Crystal  Symmetry  System  Functional  Remark  Result  lab value
Pb2SSe  R-3m  (11-20) surface, 6.4 Å film  HSE06 hybrid DFT  doubtful: the step to a band edge, which was taken from another method's bands, may not hold here  calculated band gap 0.0 eV  bulk PbS0.5Se0.5 (alloy, Fm-3m): band gap 0.33 eV (300 K)
orthorhombic germanium(II) sulfide  -  2D slab, 4 layers thick  GLLB-SC  doubtful  hole mass (harmonic mean over directions) 2.562 m_e  -
InGa5Se4S2  Cm  sheet, 2 layers  DFT-LDA  doubtful  electron affinity 4.3 eV  -
tetragonal barium tungsten oxide  -  -  GGA-PBEsol  doubtful: it includes the strain energy of another functional's geometry  formation energy -2.6 eV/atom  formation enthalpy -407 kcal/mol (298 K)
TaNbRu2  P4/mmm  (110) surface plane, d_slab = 4.3 Å  GGA-PBE  -  surface energy 2.3 J/m2  -
NiIr  P4/mmm  -  SevenNet-l3i5 (machine-learned potential)  -  bulk modulus 261 GPa  -
In2AlGaO6  P-6m2  neutral In vacancy (VIn), 30-atom supercell, referenced to the pure elements  MACE-MPA-0 (machine-learned potential)  -  formation energy 7.7 eV  -
SiSSe  P3m1  2D slab, 2 layers thick  DFT-LDA  -  calculated smallest direct gap 1.135 eV  -
TiSnSe4  C2/m  sheet, 2 layers  vdW-DF-cx  -  density of states within about 0.2 eV of the Fermi level 0.223 states/eV per atom  -
SrMn2O4  C2/c  substitutional Fe on the Mn site (FeMn) (site 1 of 2), 1/8 substitution  GGA-PBE  -  net spin moment of the cell 1 μB; largest spin moment on one atom 2.967 μB  -
Fe2CoNi  Pmmm  substitutional Pt on the Co site (PtCo), 12.5% Pt doping  GGA-PBE  -  lattice constant a 2.542 Å; lattice constant b 3.538 Å; lattice constant c 5.116 Å; mean distance from the doped site to its 12 nearest neighbours 2.583 Å; change in volume per atom 1.575 %  -
Sn2Pt2S2SbSe5  P3m1  middle pair  PBE+D3(BJ)  -  lattice constant a 7.692 Å; lattice constant c 10.21 Å; shortest distance between the two Sb atoms 4.804 Å  -
B2 iron monoaluminide  -  substitutional Zn on the Al site (ZnAl), 1/16 substitution  GGA-PBEsol  -  density of states within about 0.4 eV of the Fermi level 1.100 states/eV per atom; spin polarisation near the Fermi level -58.68 %; net spin moment of the cell 11.78 μB; largest spin moment on one atom 1.193 μB  -
TiPtSi  F-43m  (110) surface plane, d_slab = 8.3 Å  HSEsol  -  ionization energy 4.5 eV  -
K4NaCl5  R-3m  (11-20) surface plane, d_slab = 6.6 Å  WC  -  surface energy 0.3 J/m2  -
Sc2YN3  I4/mmm  (110) surface plane, d_slab = 6.9 Å  GGA-PBEsol  -  mean distance to the nearest neighbour 2.209 Å; distance between the film's outermost nuclei 4.801 Å; shortest distance between two atoms 2.151 Å  -
Ta3NbTi2C6  Pm  neutral N interstitial defect (N_i), periodic cell with 24 atoms  vdW-DF-cx  -  density of states within about 0.4 eV of the Fermi level 0.301 states/eV per atom  -
In3Al2PAs4  R3m  (11-20) surface, 4.2 Å film  SevenNet-0 (machine-learned potential)  -  surface energy 0.4 J/m2  -
germanium (Ge)  P63/mmc  (0001) surface plane, d_slab = 17.4 Å  r2SCAN+SOC  -  work function 4.3 eV  Ge (Fd-3m): work function 4.8 eV (in vacuum)
monoclinic gallia  -  (100) surface plane, d_slab = 11.9 Å  SevenNet-l3i5 (machine-learned potential)  -  surface energy 0.4 J/m2  -
β-disilver telluride  P21/c  (001) surface plane, d_slab = 11.4 Å  HSE06 hybrid DFT  -  calculated smallest direct gap 0.363 eV  -
MnRuP2  P21/m  -  PET-OMat-S (machine-learned potential)  -  bulk modulus 193 GPa  -
tetragonal WO3  P4/ncc  (100) surface, 13.1 Å film  GGA-PBEsol  -  electron affinity 7.5 eV  WO3 (P21/c): electron affinity 6.4 eV
TiZr3S8  R-3m  -  GGA-PBEsol  -  formation energy -1.5 eV/atom  -